Simulation summary

InAu3O2 (Pmma) by DFT (PBE) (remark: without LO-TO splitting) -> highest phonon wavenumber at q = 0 (without LO–TO splitting) 520 cm^-1
CdZnS2 (P-4m2), -4.5% uniaxial strain along [100] by PBE+D3 (remark: without LO-TO splitting) -> highest phonon wavenumber at q = 0 (without LO–TO splitting) 318 cm^-1
ScMnCo (Imma) by DFT (PBEsol) (remark: not the ground state; without LO-TO splitting) -> highest phonon wavenumber at q = 0 (without LO–TO splitting) 329 cm^-1
C15 ZrW2, -3.6% biaxial (001) strain at constant perpendicular cell length by DFT (PBE) (remark: without LO-TO splitting) -> highest phonon wavenumber at q = 0 (without LO–TO splitting) 297 cm^-1
hcp Al (P63/mmc), -1% biaxial strain in the (0001) plane by EAM (force field) (remark: without LO-TO splitting) -> highest phonon wavenumber at q = 0 (without LO–TO splitting) 294 cm^-1
Al2NP (P-3m1) by rVV10 (remark: without LO-TO splitting) -> highest phonon wavenumber at q = 0 (without LO–TO splitting) 470 cm^-1
W4Ag (I4/mmm) by EAM (force field) (remark: without LO-TO splitting) -> highest phonon wavenumber at q = 0 (without LO–TO splitting) 199 cm^-1
FeSi (P2_13), at the lattice parameters of RuSi by PET-OMat-S (machine-learned potential) (remark: without LO-TO splitting) -> highest phonon wavenumber at q = 0 (without LO–TO splitting) 353 cm^-1 [experimental value: unstrained FeSi (cubic B20, P213): highest zone-centre phonon 454 cm⁻¹ (single crystal, 4 K, far-infrared reflectivity)]
IrPdNi6Si8 (Pm) by MACE-MPA-0 (machine-learned potential) (remark: without LO-TO splitting) -> highest phonon wavenumber at q = 0 (without LO–TO splitting) 395 cm^-1
LiPtO6Cl (P312) by PET-OMAD-S (machine-learned potential) (remark: without LO-TO splitting) -> highest phonon wavenumber at q = 0 (without LO–TO splitting) 710 cm^-1
MoSSe, 2D sheet, +3.6% uniaxial strain along the shortest lattice vector, other dimensions fixed by GFN1-xTB (tight binding) (remark: without LO-TO splitting) -> highest phonon wavenumber at q = 0 (without LO–TO splitting) 368 cm^-1
Mg2CdZn5O8 (Cm) by MACE-MPA-0 (machine-learned potential) (remark: without LO-TO splitting) -> highest phonon wavenumber at q = 0 (without LO–TO splitting) 536 cm^-1
ScInAlN3 (P3m1) by PET-OMAD-S (machine-learned potential) (remark: without LO-TO splitting) -> highest phonon wavenumber at q = 0 (without LO–TO splitting) 664 cm^-1
MgIn2GeO6 (P-6m2) by MACE-MPA-0 (machine-learned potential) (remark: without LO-TO splitting) -> highest phonon wavenumber at q = 0 (without LO–TO splitting) 731 cm^-1
Fe2CoPt3Ni2 (Pmm2) by MACE-MPA-0 (machine-learned potential) (remark: without LO-TO splitting) -> highest phonon wavenumber at q = 0 (without LO–TO splitting) 244 cm^-1
hawleyite (CdS), at 4 GPa by DFT (PBEsol) (remark: without LO-TO splitting) -> highest phonon wavenumber at q = 0 (without LO–TO splitting) 258 cm^-1 [experimental value: CdS (F-43m): highest zone-centre phonon 246 cm⁻¹ (film, 4.1 nm, 100 K, in situ resonant Raman)]